DFT results

According to MACE-MPA-0 (machine-learned potential), tetragonal Sn2CGe (P-4m2) (remark: without LO-TO splitting) has a highest Γ-point phonon frequency of 428 cm^-1.
According to GFN1-xTB (tight binding), ScGa3O6 (Cm) (remark: without LO-TO splitting) has a highest Γ-point phonon frequency of 690 cm^-1.
According to SevenNet-l3i5 (machine-learned potential), rhombohedral ordered MgS0.2Te0.8 (R3m) (remark: without LO-TO splitting) has a highest Γ-point phonon frequency of 323 cm^-1.
According to DFT (r2SCAN), rocksalt CdS (biaxially strained by +4.5% in the (001) plane, cell otherwise fixed) (remark: without LO-TO splitting) has a highest Γ-point phonon frequency of 145 cm^-1. Experimentally, CdS (F-43m) has a highest zone-centre phonon of 246 cm⁻¹ (film, 4.1 nm, 100 K, in situ resonant Raman).
According to DFT (PBE), zinc-blende GaN (F-43m) (at 1.5 GPa) (remark: without LO-TO splitting) has a highest Γ-point phonon frequency of 520 cm^-1. In experiments on GaN (F-43m) at ambient pressure, the highest zone-centre phonon is 552 cm⁻¹.
According to PET-OMat-S (machine-learned potential), NbAl (P-6m2) (remark: without LO-TO splitting) has a highest Γ-point phonon frequency of 365 cm^-1.
At the PET-MAD-S 1.6 (machine-learned potential) level, hexagonal ordered Ge0.75Si0.25 (P6_3mc) ([0001], [1-100] shear strain component = +1.5%) (remark: without LO-TO splitting) shows a highest Γ-point phonon frequency of 392 cm^-1.
At the PET-OMAD-S (machine-learned potential) level, tetragonal Al2Os (I4/mmm) (biaxially strained by +1.6% in the (001) plane, cell otherwise fixed) (remark: without LO-TO splitting) shows a highest Γ-point phonon frequency of 435 cm^-1.
According to MACE-MPA-0+D3(BJ) (machine-learned potential), tetragonal PbMgO2 (P4mm) (remark: without LO-TO splitting) has a highest Γ-point phonon frequency of 556 cm^-1.
According to DFT (PBEsol), Ba2TiMnO6 (Fm-3m) (remark: not the ground state; without LO-TO splitting) has a highest Γ-point phonon frequency of 704 cm^-1.
According to PET-OMat-S (machine-learned potential), wurtzite InSb (+2.4% [1-100] uniaxial strain, lateral dimensions fixed) (remark: without LO-TO splitting) has a highest Γ-point phonon frequency of 158 cm^-1. Experiment gives unstrained InSb (F-43m) a highest zone-centre phonon of 184.8 cm⁻¹.
At the PET-OMAD-S (machine-learned potential) level, hexagonal Be (P6_3/mmc) (+1.6% (0001) biaxial strain) (remark: without LO-TO splitting) shows a highest Γ-point phonon frequency of 689 cm^-1.
According to Stillinger-Weber (force field), trigonal ZnHgCdS3 (P3m1) (remark: without LO-TO splitting) has a highest Γ-point phonon frequency of 444 cm^-1.
At the DFT (PBE) level, tetragonal Zr2LaKO6 (P4/mmm) (remark: without LO-TO splitting) shows a highest Γ-point phonon frequency of 730 cm^-1.
At the DFT (LDA) level, trigonal AlBN2 (P3m1) (at a pressure of 8 GPa) (remark: without LO-TO splitting) shows a highest Γ-point phonon frequency of 1062 cm^-1.
At the DFT (PBEsol) level, tetragonal CdSrF4 (P4/mmm) (remark: without LO-TO splitting) shows a highest Γ-point phonon frequency of 380 cm^-1.
At the SevenNet-0+D3(BJ) (machine-learned potential) level, KLiTaNbSe6 (R3) (remark: without LO-TO splitting) shows a highest Γ-point phonon frequency of 278 cm^-1.
At the DFT (PBEsol) level, trigonal ScGaCu2O4 (P-3m1) (at the lattice parameters of Cu2GaAlO4) (remark: without LO-TO splitting) shows a highest Γ-point phonon frequency of 836 cm^-1.
According to DFT (PBE), cubic Sn2Ir (Fm-3m) (at a pressure of 2 GPa) (remark: without LO-TO splitting) has a highest Γ-point phonon frequency of 148 cm^-1.
According to DFT (PBEsol), cubic LiH (Fm-3m) (remark: without LO-TO splitting) has a highest Γ-point phonon frequency of 622 cm^-1. In experiments on LiH (Fm-3m), the highest zone-centre phonon is 590.4 cm⁻¹ (zone-centre TO phonon).
At the rev-vdW-DF2 level, trigonal HfSSe (P-3m1) (at a pressure of 8 GPa) (remark: without LO-TO splitting) shows a highest Γ-point phonon frequency of 347 cm^-1.
At the MACE-MPA-0 (machine-learned potential) level, trigonal CoFe2Pd (P3m1) (remark: without LO-TO splitting) shows a highest Γ-point phonon frequency of 222 cm^-1.
At the MACE-MPA-0 (machine-learned potential) level, trigonal ordered CdS0.75Te0.25 (P3m1) (remark: without LO-TO splitting) shows a highest Γ-point phonon frequency of 267 cm^-1.
According to MACE-MPA-0 (machine-learned potential), PbSrSn2O6 (Fm-3m) (remark: without LO-TO splitting) has a highest Γ-point phonon frequency of 737 cm^-1.
According to DFT (r2SCAN), w-BAs (remark: without LO-TO splitting) has a highest Γ-point phonon frequency of 710 cm^-1. When BAs (zinc blende, F-43m) is measured, the highest zone-centre phonon is 698 cm⁻¹ (single crystal, 294 K, Raman spectroscopy).
At the GFN1-xTB (tight binding) level, trigonal SbGa5As6 (P31m) (remark: without LO-TO splitting) shows a highest Γ-point phonon frequency of 240 cm^-1.
At the CHGNet 0.3.0+D3(BJ) (machine-learned potential) level, α-quartz SiO2 (remark: without LO-TO splitting) shows a highest Γ-point phonon frequency of 1095 cm^-1. Measurements on it find a highest zone-centre phonon of 1157 cm⁻¹ (1.5 K, infrared reflectivity fit).
According to MACE-MPA-0 (machine-learned potential), HfCoSi4 (Amm2) (remark: without LO-TO splitting) has a highest Γ-point phonon frequency of 355 cm^-1.
At the DFT (PBE) level, orthorhombic ordered PbS0.5Se0.5 (Pmmn) (at the lattice parameters of Sn2SSe) (remark: without LO-TO splitting) shows a highest Γ-point phonon frequency of 203 cm^-1.
According to SevenNet-0 (machine-learned potential), La2CuHfS6 (Fm-3m) (remark: without LO-TO splitting) has a highest Γ-point phonon frequency of 487 cm^-1.
According to WC, LiPdGa2 (Fm-3m) (remark: without LO-TO splitting) has a highest Γ-point phonon frequency of 370 cm^-1.
At the DFT (PBE) level, tetragonal Al2O2Se (I4/mmm) (remark: without LO-TO splitting) shows a highest Γ-point phonon frequency of 702 cm^-1.